Calculated properties

Task: estimate the HSE result for a substitutional Dy impurity at the Hg site (Dy_Hg) in Cu2HgSnTe2Se2 [C2, monoclinic] (remark: 4f levels left out).
Answer: (+1/0) CTL above the VBM 0.37 eV and (+1/0) CTL below the CBM 0.00 eV

Q: What does r2SCAN with HSE06 band edges give for a Ca self-interstitial (Ca_i) in CaAl2O4 [P2_1/m, monoclinic] (optimal growth conditions for forming the defect) (remark: further charges may be stable)?
A: The formation energy with the Fermi level at midgap is 2.13 eV.

Task: estimate the r2SCAN+U result for the MgFeSn2O6(001) surface [P1, triclinic] (terminated by Fe over 3 O and, on the other side, terminated by Mg over 3 O).
Answer: average surface formation energy 0.81 J m⁻² and average isotropic surface stress (positive = tensile) -2.2 N/m

Q: What does r2SCAN+rVV10 give for MoTe2 [Cmce, orthorhombic]?
A: The calculated Eg^dir (with SOC) is 0.99 eV.
In experiments on MoTe2 (P63/mmc), the smallest direct gap is 1.06 eV (roughly, as the A exciton's energy, at an unstated temperature, by spectroscopic ellipsometry, on exfoliated multilayer flakes).

Q: What does HSE give for In vacancy in InAl3N4 [Cm]?
A: The (−2/−3) CTL above the VBM is 2.80 eV and the (−2/−3) CTL below the CBM is 0.71 eV.

Q: What does r2SCAN with HSE06 band edges give for a substitutional Gd impurity at the Ca site (Gd_Ca) in double perovskite Ca2MgWO6 (remark: further charges may be stable; Its formation energy is below zero at every Fermi level, so either the crystal takes up this defect in bulk, or a competing phase that would limit it isn't listed, or that is only the error of Gd's chemical potential)?
A: The zero-phonon transition energy for hole capture by the q = 0 defect is 3.93 eV, the lattice relaxation energy for hole capture by the 0 charge state is 0.95 eV, the mean phonon energy Eph for capture of a hole by the 0 charge state is 81 meV, the lower bound on the Huang–Rhys factor S for hole capture in charge state 0 is 11.7, the classical barrier ΔEb for non-radiative hole capture in the 0 charge state is 2.36 eV and the luminescence band maximum for radiative capture of a hole by the defect with charge 0 is 2.99 eV.

Task: estimate the r²SCAN result for the Ca4ZrN4(01-1) surface [P-1, triclinic] (terminated by Ca over N and Ca).
Answer: surface energy σ 1.1 J m⁻²

Q: What does r2SCAN+rVV10 give for a neutral Sr vacancy in SrCaMgAs2 [Cmc21] (Sr-rich)?
A: The energy of formation is 4.7 eV.

Task: estimate the r²SCAN result for the langasite-type Ca3Ga3TaSi2O14(10-10) surface (terminated by O over Ca).
Answer: Δz of surface O (positive away from the slab center) -0.13 angstrom

Q: What does HSE give for the Zn-vacancy pair (Zn_Cu–v_O) in cuprite (Cu2O)?
A: The (+1/0) CTL above the VBM is 1.40 eV, the (+1/0) CTL below the CBM is 0.63 eV, the (0/−1) CTL above the VBM is 1.90 eV and the (0/−1) CTL below the CBM is 0.13 eV.

Q: What does r²SCAN give for the HfNbCoSi2(001) surface [C2/m, monoclinic] (terminated by Si over Nb)?
A: The work function φ is 4.4 eV.

Q: What does r2SCAN+rVV10 with HSE06 band edges give for the H interstitial (H_i) in CuPt-ordered InAs0.5P0.5 [R3m, rhombohedral]?
A: The (+1/0) CTL above the VBM is 0.82 eV and the (+1/0) CTL below the CBM is 0.01 eV.

Task: estimate the r²SCAN result for the MnV4Se8(110) surface [F-43m, cubic] (terminated by Se (out of VSe) over a half layer of Se, V (out of VSe) and MnV2Se4).
Answer: calculated band gap at the surface 0.38 eV

Q: What does HSE give for the α-Mg2V2O7(001) surface (terminated by O (out of MgVO) over a half layer of O, MgV (out of MgVO) and O, from the bulk band edges)?
A: The CBM depth below vacuum is 4.5 eV.

Task: estimate the r²SCAN result for the Cu2InAlSe3S(100) surface [P1, triclinic] (terminated by Cu over Se and, on the other side, terminated by Se over In, Se and Al).
Answer: average surface formation energy 0.44 J m⁻² and average isotropic surface stress (positive = tensile) 0.2 N/m

Q: What does HSE give for the CaFe2(P2O7)2(01-1) surface [P-1, triclinic] (terminated by O over O and O, from the bulk band edges)?
A: The CBM depth below vacuum is 4.8 eV.

Task: estimate the r²SCAN result for the Ti2Cu(101) surface [I4/mmm, tetragonal] (terminated by a half layer of Cu over Ti).
Answer: direction-averaged surface stress (tensile positive) 2.5 N/m

Task: estimate the HSE result for the N-vacancy pair (N_O–v_Ga) in β-Ga2O3 (remark: N_O–v_Ga can rearrange into a lower defect; shallow levels aren't counted).
Answer: max. stable charge state 4 e

Task: estimate the r2SCAN with HSE06 band edges result for a N-on-In antisite defect (N_In) in ordered In0.5Al0.5N [Pmc2_1, orthorhombic] (equilibrated with the crystal's decomposition phases).
Answer: formation energy with the Fermi level at midgap 6.33 eV

Q: What does r²SCAN give for the (110) surface of Cr2As [P4/nmm] (ending in half a plane of Cr over CrAs)?
A: The Δz of surface Cr (positive away from the slab center) is -0.25 angstrom.

Task: estimate the r²SCAN result for a neutral missing Al atom (v_Al) in Zn2AlO2N [Cmc2_1, orthorhombic] (Al-rich regime).
Answer: energy of formation 10.0 eV

Q: What does r2SCAN+rVV10 give for the AsTe(111) surface [Fm-3m, cubic] (terminated by a half layer of As over Te)?
A: The work function φ is 4.6 eV.

Task: estimate the r2SCAN+rVV10 result for the As2O3(10-5) surface [P2_1, monoclinic] (terminated by O over AsO2, from the bulk band edges).
Answer: valence band maximum below the vacuum level 6.6 eV

Q: What does HSE give for the La2MgO4(103) surface [I4/mmm, tetragonal] (terminated by a half layer of O over O and La, from the bulk band edges)?
A: The valence band maximum below the vacuum level is 6.4 eV.

Task: estimate the r2SCAN with HSE06 band edges result for a Ge-on-Y antisite defect (Ge_Y) in Y4GeO8 [Pnma, orthorhombic] (Wyckoff 8d, x = 0.1, y = 0.01, z = 0.53, optimal growth conditions for forming this defect).
Answer: formation energy with the Fermi level at midgap 1.27 eV

Task: estimate the r2SCAN+rVV10 result for a random alloy of As0.733Sb1.267Te3 [R-3m].
Answer: mean nearest-neighbour As–Te distance 2.97 angstrom and mean nearest-neighbour Sb–Te distance 3.07 angstrom

Task: estimate the HSE result for LiTl2CuS2 [Ibam, orthorhombic].
Answer: calculated band gap of the monolayer 1.77 eV

Task: estimate the r2SCAN+rVV10 result for the Ca2Sb2S5(10-1) surface [P2_1/c, monoclinic] (terminated by Ca over S, from the bulk band edges).
Answer: valence band maximum below the vacuum level 4.5 eV

Q: What does r2SCAN with HSE06 band edges give for a substitutional Cl impurity at the S site (Cl_S) in SnS2 [Fd-3m, cubic] (optimal growth conditions for forming the defect)?
A: The formation energy with the Fermi level at midgap is -0.23 eV.

Task: estimate the r2SCAN+rVV10 result for Ba2NiRhSi2 [P-4m2, tetragonal].
Answer: exfoliation energy 43.0 meV/Å², energy cost per atom of exfoliating a layer 114 meV per atom, monolayer density of states at the Fermi level 0.98 per eV per atom, work function of the layer 2.57 eV and M_tot (monolayer) 0.29 μB per formula unit

Q: What does r²SCAN give for the (101) surface of YRh3Si2 [Imma] (ending in Rh over 2 Si)?
A: The work function φ is 4.6 eV.

Task: estimate the HSE result for the (100) surface plane of monoclinic ErO(OH) (terminated by H over 2 O, from the bulk band edges) (remark: 4f levels left out).
Answer: CBM depth below vacuum 0.3 eV